DFT results

1. CoNiCu (space group P3m1): r2SCAN net spin moment 0.9 μ_B/atom
2. CrFeCoAg (space group F-43m), constrained to the CrFeCoZn lattice: LDA (remark: doubtful: the cells may be in different spin or electronic states, so their differences needn't come from the stated change) net spin moment 0.7 μ_B/atom
3. wüstite (iron(II) oxide), (111) biaxial strain, ε_∥ = +2.4%, ε_⊥ = 0: PBEsol net spin moment 2.0 μ_B/atom
4. NiGa2S4 (nickel gallium sulfide) (space group C2/m), [010] axis strained uniaxially by +1.5%: LDA net spin moment 0.0 μ_B/atom
5. TiLuAl2O6 (space group P4/mmm): PBE net spin moment 0.1 μ_B/atom
6. MoNi15Al4 (space group P4/mmm): PBE net spin moment 0.1 μ_B/atom
7. LuRhCo (space group Imma), +3% isotropic strain within the (001) plane: PBE net spin moment 0.5 μ_B/atom
8. CoNi4B2Si (space group I4/mcm): PBE net spin moment 0.0 μ_B/atom
9. CoNiCu2 (space group P4mm), -2.4% isotropic strain within the (001) plane: LDA net spin moment 0.4 μ_B/atom
10. Co2NiIn (space group I4/mmm), (001) biaxial strain, ε_∥ = +2.4%, ε_⊥ = 0: PBE net spin moment 0.8 μ_B/atom
11. La2NiAlO6 (space group P4/mmm): revPBE (remark: doubtful) net spin moment 0.0 μ_B/atom
12. Co3RuSi4 (space group R3): LDA net spin moment 0.1 μ_B/atom
13. CaMn2Te3 (space group P-3m1): PBE+D2 (remark: not the ground state) net spin moment 1.6 μ_B/atom
14. Cu2NiSe3 (space group P-6m2): HSE06 net spin moment 0.3 μ_B/atom
15. ordered MnSe0.5Te0.5 (space group R3m): PBE (remark: not the ground state) net spin moment 2.5 μ_B/atom
16. RuRhCo2 (space group Cmmm), +0.8% biaxial strain in the (001) plane: RPBE net spin moment 0.5 μ_B/atom
17. HNiO2 (space group C2/m): LDA net spin moment 0.0 μ_B/atom
18. CoRuCu (space group I4mm): LAK net spin moment 0.9 μ_B/atom
19. Ni2Cu2N (space group P4/mmm), +0.8% uniaxial strain along [110]: r2SCAN+rVV10 net spin moment 0.1 μ_B/atom
20. SrRuO3 (SRO) (space group I4/mcm), at 5 gigapascals: r2SCAN+rVV10 net spin moment 0.4 μ_B/atom; vs experiment: SrRuO3 (orthorhombic perovskite, Pnma) at ambient pressure: saturation moment per atom = 0.32 μB (single crystal, magnetization)
21. VNb2TaO8 (space group Cmm2): LAK net spin moment 0.3 μ_B/atom
22. LiAsCr4O8 (space group I-4m2), +1% isotropic strain within the (001) plane: vdW-DF net spin moment 0.0 μ_B/atom
23. Fe3RhN (space group Pm-3m): LDA (remark: doubtful) net spin moment 1.3 μ_B/atom; vs experiment: net moment = 1.66 μB/atom (from the saturation magnetisation)
24. MnRu3Pt2Pd2 (space group Pmmm): PBEsol (remark: not the ground state) net spin moment 0.1 μ_B/atom